First-principles data

r2SCAN+U run on CaCu3MnRu3O12 (R-3) finished: magnetic moment at the Cu site = 0.44 Bohr magnetons, magnetic moment at the Mn site = 3.61 Bohr magnetons, magnetic moment at the Ru site = -1.07 Bohr magnetons
r2SCAN run on orthorhombic Co2Ir (Immm) finished: magnetic moment at the Co site = 2.10 Bohr magnetons, magnetic moment at the Ir site = 0.87 Bohr magnetons
r2SCAN+U run on rhombohedral Y2NiCoO6 (R-3) finished: magnetic moment at the Ni site = 1.55 Bohr magnetons, magnetic moment at the Co site = 1.33 Bohr magnetons
r2SCAN+U run on trigonal RbKUCl6 (P-31c) finished: magnetic moment at the U site = 1.89 Bohr magnetons
r2SCAN+rVV10 run on monoclinic CrZrTe4 (P2/m) finished: magnetic moment at the Cr site = 3.03 Bohr magnetons
r2SCAN run on triclinic Ba4InGe (P-1) finished: magnetic moment at the In site = -0.17 Bohr magnetons
r2SCAN run on cubic BaCa3Au (Pm-3m) finished: magnetic moment at the Ba site = 0.17 Bohr magnetons
r2SCAN run on Y5Zr (Amm2) finished: magnetic moment at the Zr site = 0.14 Bohr magnetons
r2SCAN run on orthorhombic Rb2Pu2F7 (Cmmm) finished: magnetic moment at the Pu site = 4.81 Bohr magnetons
r2SCAN+U run on triclinic Mg2HfVO6 (P1) finished: magnetic moment at the V site = 0.77 Bohr magnetons
r2SCAN+rVV10 run on K2Ce2CrSe6 (C2/m) finished: magnetic moment at the Ce site = 0.61 Bohr magnetons, magnetic moment at the Cr site = 2.96 Bohr magnetons
r2SCAN+U run on trigonal Rb3CeNb2O8 (P-3m1) finished: magnetic moment at the Ce site = 0.95 Bohr magnetons
r2SCAN run on monoclinic EuMoO4F (P21/c) finished: magnetic moment at the Eu site = 5.91 Bohr magnetons
r2SCAN run on TaNi9As2 (P4/mmm) finished: magnetic moment at the As site = 0.06 Bohr magnetons
r2SCAN run on orthorhombic MnCo3 (Pmmn) finished: magnetic moment at the Mn site = 3.38 Bohr magnetons [lab value: Co0.75Mn0.25 (alloy, Fm-3m): ordered moment 0.21 μB (for Mn, average moment)]
r2SCAN run on tetragonal FeRh5Ga2 (I4/mmm) finished: magnetic moment at the Fe site = 3.48 Bohr magnetons